{"formula": "La2MnAlO6", "sg": "R-3", "xc": "DFT (r2SCAN)", "cell volume per atom [A^3/atom]": 11.5}
{"formula": "strontium gold nitride (Sr₈AuN₄)", "sg": "#166", "xc": "DFT (r2SCAN)", "cell volume per atom [A^3/atom]": 28.6}
{"formula": "yttrium manganese nickel arsenide (Y₂MnNi₄As₃)", "sg": "#115", "xc": "MACE-MPA-0 (machine-learned potential)", "cell volume per atom [A^3/atom]": 15.9}
{"formula": "intermetallic Mo₅Ru₃Ni₂", "sg": "#8", "case": "under 5 GPa", "xc": "r2SCAN+rVV10", "cell volume per atom [A^3/atom]": 13.6}
{"formula": "Mn3CoSn4", "sg": "P4/mmm", "xc": "MACE-MPA-0 (machine-learned potential)", "remark": "doubtful: it relaxed to a cell whose proportions differ from the given one's by over 8%", "cell volume per atom [A^3/atom]": 18.1}
{"formula": "Ag₂GeSSe₂", "sg": "#36", "case": "(001) in-plane biaxial strain of +1.2%", "xc": "DFT (r2SCAN)", "cell volume per atom [A^3/atom]": 24.7}
{"formula": "ZrSiC₂", "sg": "#115", "xc": "HISS", "cell volume per atom [A^3/atom]": 13.1}
{"formula": "intermetallic Fe₆Cu₃PdNi₂", "sg": "#123", "xc": "DFT-PBEsol", "cell volume per atom [A^3/atom]": 11.5}
{"formula": "intermetallic CoPt₄", "sg": "#139", "case": "(001) in-plane biaxial strain of -0.8%", "xc": "EAM (force field)", "cell volume per atom [A^3/atom]": 14.1}
{"formula": "intermetallic Fe₄Pt₄Ni", "sg": "#139", "case": "under 16 GPa", "xc": "EAM (force field)", "cell volume per atom [A^3/atom]": 11.6}
{"formula": "intermetallic MnIrCoSn", "sg": "#216", "case": "-2% uniaxial strain parallel to [110]", "xc": "DFT-PBEsol", "cell volume per atom [A^3/atom]": 14.2}
{"formula": "SnGeSeTe", "sg": "#160", "case": "(101̄0) in-plane biaxial strain of +1%", "xc": "mBEEF", "cell volume per atom [A^3/atom]": 27.7}
{"formula": "nickel iron germanide (NiFe₆Ge₆)", "sg": "#71", "xc": "DFT (r2SCAN)", "cell volume per atom [A^3/atom]": 13.5}
{"formula": "low-temperature monoclinic BaBiO₃", "sg": "#14", "xc": "DFT-PBEsol", "cell volume per atom [A^3/atom]": 16.4, "experiment": "volume 16.36 Å³/atom (diffraction)"}
{"formula": "SeS", "sg": "#1", "case": "under 6 GPa", "xc": "HSE06+D3", "cell volume per atom [A^3/atom]": 20.8}
{"formula": "V₂Pt₃S₄Se₆", "sg": "#156", "case": "(0001) in-plane biaxial strain of +1.5%", "xc": "rev-vdW-DF2", "cell volume per atom [A^3/atom]": 19.9}
{"formula": "intermetallic YSc₄Ir₅", "sg": "#123", "case": "(001) in-plane biaxial strain of +0.8%", "xc": "PET-OMat-S (machine-learned potential)", "cell volume per atom [A^3/atom]": 17.6}
{"formula": "NbCo", "sg": "R-3m", "xc": "MACE-MPA-0 (machine-learned potential)", "remark": "doubtful: it relaxed to a cell whose proportions differ from the given one's by over 8%", "cell volume per atom [A^3/atom]": 14.8}
{"formula": "potassium sulfide (KS)", "sg": "#189", "xc": "DFT-PBEsol", "cell volume per atom [A^3/atom]": 29.6}
{"formula": "intermetallic MnCuZn₆", "sg": "#225", "xc": "DFT-PBEsol", "remark": "not the ground state", "cell volume per atom [A^3/atom]": 13.1}
{"formula": "calcium ruthenium iridium oxide (Ca₂RuIrO₆)", "sg": "#12", "xc": "PET-OMat-S (machine-learned potential)", "cell volume per atom [A^3/atom]": 11.5}
{"formula": "ZrB12", "sg": "Fm-3m", "case": "-1% biaxial strain in the (001) plane", "xc": "OFR2", "cell volume per atom [A^3/atom]": 7.7, "experiment": "unstrained ZrB12 (Fm-3m): volume 7.82 Å³/atom (293 K, diffraction)"}
{"formula": "Mo₂Re₂S₇Se", "sg": "#156", "case": "under 1.5 GPa", "xc": "r2SCAN+D3(BJ)", "cell volume per atom [A^3/atom]": 17.6}
{"formula": "GeSe2", "sg": "I-42d", "case": "at 2 GPa", "xc": "PBEsol+D3(BJ)-ATM", "remark": "doubtful: it relaxed to a cell whose proportions differ from the given one's by over 8%", "cell volume per atom [A^3/atom]": 23.1}